DFT results

We ran r²SCAN on the (100) surface of FeSeO4 (space group Pmn21) (11.9 Å film) (remark: not the ground state) and found that its magnetic moment is 0.7 μ_B/atom. We ran GGA-PBEsol on Pb replacing Nb in β-niobium subcarbide (1 in 18) and found that its ΔE_sub is 4.4 eV. When a neutral S vacancy in rhombohedral Cs₄SSe (space group R-3m, no. 166) (24-atom cell, from the pure elements) is calculated with SCAN (remark: doubtful: it includes the strain energy of another functional's geometry), the E_f is 4.2 eV. When Pb replacing In in hexagonal Zr₅In (space group P-62m, no. 189) (1 in 6) is calculated with r2SCAN+SOC, the ΔE_sub is 0.3 eV. When Ge replacing Si (site 2 of 2) in tetragonal ZrTiPt₂Si₂ (space group P-4m2, no. 115) (1 in 8) is calculated with LDA, the ΔE_sub is 0.1 eV. When orthorhombic Ti₂V₂Cu (space group Fmmm, no. 69) is calculated with HSE06, the theoretical band-gap energy is 0.0 eV. We ran r²SCAN on La replacing Ba in orthorhombic BaScCuTe₃ (space group Cmcm, no. 63) (1 in 6) and found that its ΔE_sub is 0.9 eV. We ran HSE06 on a neutral W vacancy (site 2 of 2) in Ta3W2N5 (space group Amm2) (50-atom cell, from the pure elements) (remark: doubtful: it includes the strain energy of another functional's geometry) and found that its E_f is -2.4 eV. We ran r²SCAN on a neutral Au vacancy in monoclinic CaAuZn₃ (space group C2/c, no. 15) (30-atom cell, from the pure elements) and found that its E_f is 1.7 eV. When Ni replacing Li (3-fold site) in orthorhombic lithia (Li₂O) (space group Pnma, no. 62) (1 in 32) is calculated with r²SCAN, the ΔE_sub is 3.6 eV. When PdTe2 (space group P-3m1) is calculated with r²SCAN, the electronic density of states near the Fermi level (within about 0.4 eV) is 0.470 states/eV per atom. When the (001) surface of MoCoNi2 (space group Cmcm) (6.2 Å film) is calculated with HSE06, the electronic density of states near the Fermi level (within about 0.2 eV) is 0.495 states/eV per atom. We ran r2SCAN+rVV10+SOC on La replacing Mo in WC-type molybdenum mononitride (12.5% La) and found that its electronic density of states near the Fermi level (within about 0.4 eV) is 0.459 states/eV per atom. When tetragonal Sc₄SiGeO₁₀ (space group I-4m2, no. 119) is calculated with r2SCANh (remark: doubtful: it includes the strain energy of another functional's geometry), the enthalpy of mixing ΔH_mix from the I41/amd end members Sc₂SiO₅ and Sc₂GeO₅ is 3.257 meV per atom. We ran r²SCAN on Cd substituting for Mg in CaMgSn (space group Pnma) (12.5% Cd) and found that its unit-cell parameter a is 7.867 Å, its lattice constant b is 4.691 Å, its c lattice constant is 8.742 Å, its avg. dopant–NN distance (4 neighbors) is 2.976 Å and its relative change in volume per atom is -0.174 %. When neutral Ca on the Pt site in rhombohedral Ca₂Pt₃Cu (space group R-3m, no. 166) (24-atom cell) is calculated with r²SCAN, the avg. 1NN radial relaxation around the defect (+ outward, − inward) is 0.087 Å and the maximum change in position of a host atom is 0.152 Å. We ran r²SCAN on orthorhombic LaGaSbBi (space group C222₁, no. 20) and found that its unit-cell parameter a is 4.453 Å, its lattice constant b is 23.39 Å, its c lattice constant is 4.467 Å, its D_calc is 7.701 g/cc, its mean nearest-neighbor separation is 2.970 Å and its shortest interatomic contact is 2.604 Å. When the (0 1 0) surface of monoclinic strontium metatantalate (SrTa₂O₆) (space group C2/m, no. 12) (3.9 Å film) is calculated with HSE06, the IP is 8.1 eV. We ran HSE06 on Pb5S3SeTe (space group Imm2) and found that its theoretical largest E_g near the Fermi energy is 0.668 eV and its theoretical energy separation between the highest filled and lowest empty states is 0.668 eV. When rhombohedral Hf₃Rh₄In (space group R-3m, no. 166) is calculated with HSE12, the electronic density of states near the Fermi level (within about 0.4 eV) is 0.448 states/eV per atom. We ran r²SCAN on Zr replacing Ca (12-fold site) in monoclinic Ca₃Zn₂Ga₉ (space group C2/m, no. 12) (1 in 6) and found that its unit-cell parameter a is 13.17 Å, its lattice constant b is 9.776 Å, its c lattice constant is 4.251 Å, its avg. dopant–NN distance (12 neighbors) is 3.156 Å and its relative change in volume per atom is -2.881 %. We ran r²SCAN on Ni3Si4 (space group C2/m) and found that its V/N is 12 Å3/atom. We ran r2SCAN+D3(BJ) on an ultrathin sheet of trigonal FeC₆Sn₂N₆ (space group P-3, no. 147) (1 layer) and found that its mean nearest-neighbor separation is 1.343 Å, its out-of-plane distance between the outermost atoms is 5.981 Å and its unit-cell parameter a is 7.326 Å. When Fe replacing Rh (10-fold site) in hexagonal YRh₄Ga₆ (space group P-6m2, no. 187) (1 in 12) is calculated with GGA-PBEsol, the electronic density of states near the Fermi level (within about 0.4 eV) is 0.452 states/eV per atom. When C replacing N in tetragonal LaN₂ (space group I4/mmm, no. 139) (4.17% C) is calculated with HSE03 (remark: doubtful: the cell isn't fully relaxed), the electronic density of states near the Fermi level (within about 0.4 eV) is 0.390 states/eV per atom. When Pt replacing Ga in wolframite-type gallium tantalate (1 in 4) is calculated with LMBJ, the M_tot per cell is 1 μB and the maximum atom-resolved spin moment is 0.637 μB. When a neutral Ti vacancy in trigonal TiPt₃S₈ (space group P-3m1, no. 164) (48-atom cell, from the pure elements) is calculated with PET-OMat-S+D3(BJ) (machine-learned potential), the E_f is 6.9 eV. When neutral H in an interstitial position in rhombohedral Ti₂Fe₃Sb₂ (space group R3m, no. 160) (28-atom cell) is calculated with rMS-RPBEl, the M_tot per cell is 1 μB and the maximum atom-resolved spin moment is 1.053 μB. When monoclinic La₂AgSi (space group P2₁/m, no. 11) is calculated with PET-MAD-S 1.6 (machine-learned potential), the heat of formation is -0.5 eV atom⁻¹. When an ultrathin sheet of monoclinic SbSeCl (space group C2/m, no. 12) (4 layers) is calculated with mTASK, the theoretical smallest valence-to-conduction band gap at the same k-point is 2.205 eV. We ran GGA-PBEsol on Bi replacing Sb in tetragonal YZrSb (space group I4/mmm, no. 139) (1 in 10) and found that its electronic density of states near the Fermi level (within about 0.4 eV) is 0.901 states/eV per atom. In the lab, Cu3SbSe4 (I-42m) shows a = 5.654 Å and a density of 6 g/cm³ (298 K, pycnometric). When permingeatite (Cu₃SbSe₄) is calculated with GGA-PBEsol, the unit-cell parameter a is 5.632 Å, the c lattice constant is 11.20 Å, the D_calc is 5.875 g/cc, the mean nearest-neighbor separation is 2.407 Å and the mean interatomic distance between selenium and its 4 nearest neighbouring atoms is 2.439 Å.